DFT results

| formula | symmetry | case | theory | remark | volume [Å³ per atom] | experiment |
|---|---|---|---|---|---|---|
| Nb₄N₅ | I4/m, no. 87 | - | GGA-PBE | - | 11 | volume = 11.28 Å³/atom (diffraction) |
| MoTaN | P3m1, no. 156 | - | revPBE | - | 13 | MoTaN (P4/nmm): volume = 12.34 Å³/atom (diffraction) |
| willemite-II Si₃N₄ | I4̄3d, no. 220 | at 6 GPa | GGA-PBEsol | - | 9 | Si3N4 (P63/m) at ambient pressure: volume = 10.39 Å³/atom (200 K, diffraction) |
| RbCd2BO3F2 | R32 | - | GGA-PBE | - | 22 | - |
| Zn₂NBr | Pnma, no. 62 | +1.2% biaxial strain in the (100) plane | GGA-PBE | - | 19 | - |
| rocksalt LaS | Fm3̄m, no. 225 | - | PET-OMat-S (machine-learned potential) | - | 25 | volume = 25.08 Å³/atom (diffraction) |
| CoCu2Al3 | Fmm2 | at 10 GPa | CHGNet 0.3.0 (machine-learned potential) | doubtful: it relaxed to a cell whose proportions differ from the given one's by over 8% | 13 | - |
| Ga2AlAs2Sb | P3m1 | - | GGA-PBE | - | 26 | - |
| Co₂FeWP₂ | Pmc2₁, no. 26 | -3% biaxial strain in the (001) plane | MACE-MPA-0 (machine-learned potential) | - | 11 | - |
| ordered Hf₁.₅Zr₁.₅O | C2, no. 5 | +2% biaxial strain in the (001) plane | GGA-PBEsol | - | 17 | - |
| ZnCd₂Se₃ | I4̄m2, no. 119 | -1% biaxial strain in the (001) plane | GGA-PBE | - | 27 | - |
| Ti₂CaBaO₆ | Imm2, no. 44 | +1% biaxial strain in the (100) plane | rigid-ion Morse (force field) | doubtful | 12 | - |